1. GaYAs₂ (space group P3m1, No. 156): HSE06@PBE calculated energy gap 0.7 eV
2. Cu2HgBr4 (space group I-42m): PBEsol bulk modulus B 19 GPa
3. B2 CoFe: PBEsol mean atomic volume 11 A^3/atom [expt.: volume 11.66 Å³/atom (diffraction)]
4. ScVSi₂ (space group Pmn2₁, No. 31): AM05 mean atomic volume 15 A^3/atom
5. BaAl2HfO6 (space group P4/mmm): HSE06@PBE calculated Eg^dir 4.369 eV
6. B2 PdCu (space group Pm3̄m, No. 221), at 6 GPa: r2SCAN mean atomic volume 13 A^3/atom [expt.: PdCu (Pm-3m) at ambient pressure: volume 13.34 Å³/atom (diffraction)]
7. SrSc2TiO6 (space group R32): AM05 (remark: doubtful) mh* (harmonic average over directions) 1.578 m_e
8. Ba₄FeNiO₈ (space group Pc, No. 7), +1.5% equibiaxial strain in (001): PBE mean atomic volume 17 A^3/atom
9. CuGaSSe (space group Cc, No. 9), +2.4% equibiaxial strain in (100): PBE (remark: doubtful: the gap is so narrow that the bands may be inverted) conduction-band effective mass 0.08 m_e
10. Sn2Si3Ge5 (space group I-4m2), +2.4% biaxial strain in the (001) plane, other dimensions held: vdW-DF (remark: doubtful) strain energy 10.64 meV per atom
11. KTiPCl (space group R3m): PBEsol mean atomic volume 22 A^3/atom
12. Zn₂SeTe (space group P3m1, No. 156), -1.5% equibiaxial strain in (112̄0): PBE+D3 strain energy 3.352 meV per atom, mean in-plane stress σ∥ (positive = tensile) -1.260 GPa